Simulation summary

PET-MAD-S 1.6 (machine-learned potential) run on Cd6S2Te3Se (Cm) finished: E_f = -0.65 eV atom⁻¹
PET-OMat-S (machine-learned potential) run on La3Y3Al2C2 (Fmmm) finished: B_0 = 62 GPa
HSE06 run on Ir4Fe (R-3m) finished: magnetic moment = 0.74 μB/atom
PET-OMat-S (machine-learned potential) run on BaRhIrSn2 (I-4m2) finished: B_0 = 58 GPa
r²SCAN run on AlBN2 (P3m1), -0.5% biaxial strain in the (0001) plane finished: lowest ω_opt(Γ) (< 0 if imaginary) = 318.2 cm^-1, directionally averaged lattice thermal conductivity κ_L at 300 K = 29.70 W/(m K), lattice thermal conductivity perpendicular to the c axis at 300 K = 23.89 W/(m K), lattice thermal conductivity κ_L along c at 300 K = 41.32 W/(m K), mean κ_lat of the monoisotopic crystal at T = 300 K = 29.95 W/(m K)
PET-OMAD-S (machine-learned potential) run on SnPtYLi (F-43m) finished: E_f = -0.94 eV atom⁻¹
r²SCAN run on SnZnCu2Se3Te (Cm), -2.4% isotropic strain within the (001) plane finished: d_max from Zn to its first coordination shell = 2.616 angstrom, lattice strain perpendicular to the (001) planes = 2.873 %
LDA run on LiNbO3-type TiMgO3 (R3c) finished: E_f = -3.32 eV atom⁻¹ [lab value: TiMgO3 (geikielite, rhombohedral, R-3): formation enthalpy = -1573 kJ/mol (298 K)]
TM run on Sn4Co (Ccce) finished: density of electronic states g(E) within roughly 0.4 eV on either side of the Fermi level = 0.412 states/eV per atom
HSE06+D3(BJ) run on 1T-SnSe2 (P-3m1), (0001)-plane biaxial strain: +3%, cell clamped out of plane finished: calculated VBM–CBM gap = 1.25 eV [lab value: unstrained SnSe2 (1T layered hexagonal (trigonal), P-3m1): band gap = 1.0 eV (optical absorption)]
r²SCAN run on PtAg3 (Pm-3m) finished: E_f = -0.02 eV atom⁻¹
HSE06 run on Rb2LiOCl (P4/mmm) finished: calculated minimum direct energy gap = 3.611 eV
PET-OMat-S (machine-learned potential) run on BaRhGeSi2 (I4mm) finished: Voigt–Reuss–Hill shear modulus = 29.15 GPa, polycrystalline Young's modulus (Hill) = 77.85 GPa, elastic stiffness constant C11 = 96.82 GPa, elastic stiffness constant C12 = 78.09 GPa, elastic stiffness constant C13 = 61.76 GPa, elastic stiffness constant C33 = 111.5 GPa
MACE-MPA-0 (machine-learned potential) run on LaPtSbO6 (P312), +0.8% biaxial strain in the (0001) plane finished: E_strain = 1.186 meV atom⁻¹, mean in-plane stress (negative in compression) = 1.665 GPa
PET-OMat-S+D3(BJ) (machine-learned potential) run on SbS (P-3m1) finished: cell volume per atom = 25.0 Å3/atom
r²SCAN+D3(BJ) run on Cu2YLaSe4 (P-3m1) finished: calculated VBM–CBM gap = 1.84 eV
SevenNet-0 (machine-learned potential) run on AlGaTe3 (Cc) finished: E_f = -0.41 eV atom⁻¹
GGA-PBEsol run on LaRbSeTe (R3m) finished: elastic stiffness constant C13 = 19.61 GPa, elastic stiffness constant C33 = 46.27 GPa, elastic stiffness constant C44 = 18.63 GPa, ν_VRH = 0.262, longitudinal wave speed c_L in a polycrystal = 3.287 km/s, polycrystalline transverse sound velocity = 1.866 km/s
GGA-PBEsol run on InCdBiBr2Cl4 (C2) finished: cell volume per atom = 32.1 Å3/atom
MS2 run on CuLa2Ge (Fm-3m) finished: density of electronic states g(E) within roughly 0.2 eV on either side of the Fermi level = 0.848 states/eV per atom, average Fermi velocity = 2.835 10⁵ m/s
SOGGA run on GaInTiY (F-43m) (remark: not the ground state; without LO-TO splitting) finished: maximum zone-center phonon frequency (no LO-TO splitting) = 187 cm^-1
r²SCAN run on Zr3GeO8 (P-43m) finished: mass per unit volume = 6.057 g/cm3, avg. NN distance r_NN = 1.960 angstrom, lattice parameter a = 5.066 angstrom, average nearest-neighbor distance at the 4-coordinate Ge site = 1.782 angstrom
vdW-DF-cx run on IrNb4 (I4/m) finished: density of electronic states g(E) within roughly 0.2 eV on either side of the Fermi level = 0.645 states/eV per atom
MACE-MPA-0 (machine-learned potential) run on PNSe (I212121) finished: cell volume per atom = 20.1 Å3/atom
PET-MAD-S 1.6 (machine-learned potential) run on ordered Sc0.4In0.2Al0.4N (R-3m), -3.6% isotropic strain within the (0001) plane finished: cell volume per atom = 9.7 Å3/atom
HSE06 run on BiBaLi (P4/nmm) finished: calculated minimum direct energy gap = 0.706 eV
GGA-PBEsol run on Pd10ZnAg (C2/m) finished: E_f = -0.12 eV atom⁻¹
HSE06 run on ordered Sc0.8Ga0.2N (Immm) finished: lattice parameter a = 3.138 angstrom, lattice parameter b = 4.473 angstrom, length of lattice vector c = 15.60 angstrom, mass per unit volume = 4.847 g/cm3, avg. NN distance r_NN = 2.198 angstrom
GGA-PBEsol run on Rb2H2Te (C2/c), +0.8% biaxial strain in the (100) plane finished: lowest ω_opt(Γ) (< 0 if imaginary) = -112.7 cm^-1, orientationally averaged electronic relative permittivity ε_r,∞ = 3.648, n_∞ (orientational average) = 1.910
HSE06 run on CuRhTi (C2/c), +1.5% isotropic strain within the (010) plane finished: calculated VBM–CBM gap = 0.00 eV
GGA-PBEsol run on NiCu3 (R-3m) finished: density of electronic states g(E) within roughly 0.2 eV on either side of the Fermi level = 0.508 states/eV per atom, average Fermi velocity = 5.475 10⁵ m/s
HSE06 run on Au2AgPSe4 (I222), P = 1.5 GPa finished: lowest ω_opt(Γ) (< 0 if imaginary) = -36.51 cm^-1